- Hf₁₀Ga₆N(10-11) [P-31m, no. 162], 8.7 Å thick: r2SCAN meta-GGA DOS near EF (about ±0.2 eV) 0.804 states/eV per atom
- Co₂ZnGe(110) [P4/mmm, no. 123], 4.0 Å thick: r2SCAN+SOC DOS near EF (about ±0.2 eV) 0.725 states/eV per atom, largest atomic spin magnetic moment 1.625 μ_B, largest single-atom μ_orb (magnitude) 0.080 μ_B
- La2NiSb [Pnma], (010) surface, 11.2 Å film: HSE12s DOS near EF (about ±0.2 eV) 0.670 states/eV per atom
- Zr₂NiAsP(11-20) [P6₃/mmc, no. 194], 5.7 Å thick: r2SCAN meta-GGA DOS near EF (about ±0.2 eV) 0.599 states/eV per atom
- MgMnGe [P4/nmm, no. 129]: optB86b-vdW DOS near EF (about ±0.2 eV) 0.562 states/eV per atom, spin polarisation of the electronic states near the Fermi level -12.22 %, largest atomic spin magnetic moment 1.986 μ_B [observed: ordered moment 2.9 μB (powder, for Mn, 2 K, neutron diffraction)]
- CoPt₂Ni₂Si₄(11-20) [P3m1, no. 156], 7.8 Å thick: DFT-LDA DOS near EF (about ±0.2 eV) 0.657 states/eV per atom
- BaYIn₂(110) [P4/mmm, no. 123], 11.0 Å thick: GAM DOS near EF (about ±0.2 eV) 0.746 states/eV per atom
- CoNi₂Cu₅(11-20) [R3m, no. 160], 6.2 Å thick: r2SCAN meta-GGA DOS near EF (about ±0.2 eV) 0.542 states/eV per atom, spin polarisation of the electronic states near the Fermi level -46.77 %, largest atomic spin magnetic moment 2.142 μ_B